At the vdW-DF-C09 level, Ag2H6SeSO10 (No. 1) (remark: doubtful) shows a m<sub>h</sub>* (harmonic average over directions) of 3.660 m_0. Experiment gives NaNbO3 (Pm-3m) a band gap of 3.29 eV (cubic perovskite). According to DFT (r2SCAN), NaNbO<sub>3</sub> (sodium niobium oxide) (No. 221) has a theoretical bandgap energy of 2.07 eV. At the EAM (force field) level, Au3Ag5 (Pm) shows a B<sub>0</sub> of 116 GPa. Measurements on unstrained WP2 (C2/m) find a volume of 14.60 Å³/atom (diffraction). According to PET-MAD-S 1.6 (machine-learned potential), monoclinic tungsten diphosphide (under uniaxial strain of -1.5% in the [010] direction) has a cell volume per atom of 14.6 Å³ per atom. At the PBE+U level, Cr2AuO4 (Fd-3m) shows a largest on-site spin moment of 2.960 μB. At the DFT (PBEsol) level, Ca<sub>2</sub>Sc<sub>2</sub>CAs<sub>2</sub> (No. 187) (uniaxial [0001] strain of +3.6%, laterally clamped) (remark: without LO-TO splitting) shows a highest Γ-point phonon frequency of 390 1/cm. In experiments on TlInTe2 (I4/mcm), a = 8.48, c = 7.189 Å (tetragonal TlSe-type (B37), powder, X-ray diffraction). According to DFT (PBEsol), TlSe-type TlInTe2 (I4/mcm) has a length of lattice vector a of 8.405 Å, a lattice constant c of 7.134 Å, a mass per unit volume of 7.571 g/cc and a mean nearest-neighbor separation of 3.009 Å. According to GFN1-xTB (tight binding), In<sub>2</sub>GaAl<sub>3</sub>P<sub>6</sub> (No. 8) has a cell volume per atom of 23.1 Å³ per atom. According to DFT (PBE), CoNiO<sub>2</sub> (No. 166) has a near-Fermi-level density of states (DOS, window half-width ≈ 0.2 eV) of 0.649 states/eV per atom, an average v<sub>F</sub> of 1.317 10⁵ m/s, a DOS spin polarization near E<sub>F</sub> of -99.92 % and a largest on-site spin moment of 2.374 μB. According to DFT (PBEsol), GdGa (Cmcm) (-0.5% biaxial strain in the (001) plane) has a theoretical bandgap energy of 0.00 eV. At the DFT (PBE) level, HfNbSi<sub>2</sub>O<sub>8</sub> (No. 3) (under uniaxial strain of -3.6% in the [100] direction) shows a longest Hf–neighbour distance in the first coordination sphere of 2.092 Å and a mean lateral strain ε<sub>lat</sub> of 0.906 %. According to DFT (PBEsol), Si<sub>2</sub>N<sub>2</sub>O (disilicon dinitride oxide) (No. 36) (under 5 GPa pressure) has an effective mass of electrons of 0.46 m_0. According to rev-vdW-DF2, WMoSe<sub>4</sub> (No. 164) has a formation energy per atom of -0.62 eV atom⁻¹. When PbTe (Fm-3m) is measured, the volume is 33.36 Å³/atom (120 K, diffraction). According to DFT (PBE), rock-salt PbTe (Fm-3m) has a cell volume per atom of 35.3 Å³ per atom. According to DFT (PBE), CsSbF<sub>6</sub> (cesium hexafluoroantimonate) (No. 148) has a theoretical smallest direct gap of 4.366 eV. At the r2SCAN+rVV10 level, beta-MoGe2 (I4/mmm) (+2.4% shear strain between [100] and [001]) shows a near-Fermi-level density of states (DOS, window half-width ≈ 0.2 eV) of 0.160 states/eV per atom and an average v<sub>F</sub> of 4.195 10⁵ m/s. At the DFT (r2SCAN) level, TiWC (No. 156) (biaxial ε<sub>∥</sub> = +2%, (10-10) plane) shows a lattice constant c of 4.917 Å, a mass per unit volume of 10.49 g/cc, a mean nearest-neighbor separation of 2.116 Å, a shortest Ti–X distance (X in the first shell) of 2.108 Å, a longest Ti–neighbour distance in the first coordination sphere of 2.139 Å and a relative change in the (10-10) interplanar spacing of -1.381 %. According to revTPSS, MnPtAs (P42/mmc) (on the lattice of MnPtSb) has a near-Fermi-level density of states (DOS, window half-width ≈ 0.2 eV) of 0.432 states/eV per atom, a DOS spin polarization near E<sub>F</sub> of -10.14 % and a largest on-site spin moment of 4.231 μB. According to DFT (PBEsol), Cd<sub>2</sub>MnTe<sub>3</sub> (No. 8) (under uniaxial strain of +3% in the [010] direction) has a length of lattice vector a of 7.660 Å, a unit-cell parameter b of 4.662 Å, a lattice constant c of 10.91 Å, a mass per unit volume of 5.648 g/cc, a mean nearest-neighbor separation of 2.734 Å and a shortest Cd–X distance (X in the first shell) of 2.787 Å. At the DFT (LDA) level, a sheet of HfZrSn2Se8 (+2.4% uniaxial strain along a shortest lattice vector) shows a strain energy of 3.581 meV/atom and a uniaxial stress as force per unit width (positive for tension) of 1.228 N/m. At the LDA (VWN) level, ω-Nb (P6/mmm) (remark: doubtful: the average over energy may be far from the value at the Fermi level itself, and can even change the other way) shows a near-Fermi-level density of states (DOS, window half-width ≈ 0.2 eV) of 0.918 states/eV per atom. According to DFT (PBEsol), CoMn (R-3m) (on the lattice of CoAl) has a near-Fermi-level density of states (DOS, window half-width ≈ 0.2 eV) of 1.375 states/eV per atom, an average v<sub>F</sub> of 2.837 10⁵ m/s, a DOS spin polarization near E<sub>F</sub> of 36.92 % and a largest on-site spin moment of 2.478 μB. According to DFT (PBE), BaTi<sub>2</sub>HfO<sub>6</sub> (No. 123) (cell parameters taken from SrTi<sub>2</sub>HfO<sub>6</sub>) has a mean nearest-neighbor separation of 2.070 Å and a mean Ba-site bond distance (CN = 12) of 2.897 Å. At the DFT (PBEsol) level, ScAlN<sub>2</sub> (No. 156) (under 5 GPa pressure) shows a static dielectric constant ε<sub>0</sub> of 11.6. According to DFT (LDA), Al2LuO6Y (Fm-3m) (fixed LaYAl2O6 cell) has a theoretical smallest direct gap of 2.838 eV. At the optB86b-vdW level, CaS3 (Pmm2) (at 0.5 GPa) shows an average v<sub>F</sub> of 13.15 10⁵ m/s. At the PBE+D2 level, an ultrathin sheet of InS (indium monosulfide) shows an electron affinity of 4.34 eV. According to DFT (PBEsol), AgCrSeTe (R3m) (+3% biaxial strain in the (0001) plane) has a length of lattice vector a of 4.432 Å, a lattice constant c of 18.72 Å, a mass per unit volume of 5.732 g/cc, a mean nearest-neighbor separation of 2.467 Å, a shortest Te–X distance (X in the first shell) of 2.662 Å and a longest Te–neighbour distance in the first coordination sphere of 2.812 Å. At the DFT (PBEsol) level, C15 ZrZn<sub>2</sub> (No. 227) (under 2.5 GPa pressure) shows a lowest zone-centre optic mode frequency (negative when imaginary) of 103.8 1/cm. At the DFT (PBEsol) level, Ta2O5 (Pbam) (+3.6% shear strain between [100] and [010]) shows a mean nearest-neighbor separation of 1.864 Å, a shortest O–X distance (X in the first shell) of 1.816 Å and a longest O–neighbour distance in the first coordination sphere of 2.049 Å. At the SevenNet-l3i5 (machine-learned potential) level, Li<sub>4</sub>AgF<sub>5</sub> (No. 139) shows a cell volume per atom of 11.2 Å³ per atom. In the lab, FeCo2In (Fm-3m) at ambient pressure shows a volume of 11.67 Å³/atom (diffraction). At the PET-OMat-S (machine-learned potential) level, full-Heusler FeCo<sub>2</sub>In (under 3 GPa pressure) shows a cell volume per atom of 13.1 Å³ per atom.